At the r²SCAN level, SrY2Al2O7 in I4/mmm shows an incompressibility of 190 GPa. At the r²SCAN level, aluminum vanadate in C2/m shows an incompressibility of 175 GPa. According to r²SCAN, Ta2V3B4P3 in P-6m2 has an incompressibility of 241 GPa. At the r2SCAN+rVV10 level, Bi2CdS4 in C2/m shows an incompressibility of 41 GPa. According to r²SCAN, ThRh2B2C in I4/mmm has an incompressibility of 230 GPa. According to r2SCAN+rVV10, Cs2Te3 in Cmc2_1 has an incompressibility of 14 GPa. At the r2SCAN+rVV10 level, CsAgC4Cl2 in P2_1/m shows an incompressibility of 60 GPa. According to r²SCAN, Y2NiAl in Amm2 has an incompressibility of 60 GPa. According to PBE, europium titanate in Pm-3m has an incompressibility of 177 GPa. In the lab, EuTiO3 (Pm-3m) shows a bulk modulus of 180.9 GPa (cubic perovskite, powder, 300 K, high-pressure x-ray diffraction). At the r2SCAN+rVV10 level, SrScF5 in Immm shows an incompressibility of 68 GPa. At the PBE level, LiB6 in Pm-3m shows an incompressibility of 135 GPa. According to r²SCAN, gadolinium oxytelluride in I4/mmm has an incompressibility of 83 GPa. According to r2SCAN+U, Cr2O3F in Amm2 has an incompressibility of 208 GPa. According to r²SCAN, Na2HgS2 in C2/m has an incompressibility of 20 GPa. According to r2SCAN+rVV10, KSi2O4Cl in R-3m has an incompressibility of 37 GPa. At the r2SCAN+rVV10 level, trigonal GST shows an incompressibility of 37 GPa. In experiments on it, the bulk modulus is 44 GPa (trigonal, 298 K, Birch-Murnaghan fit, K' fixed at 4, high-pressure X-ray diffraction).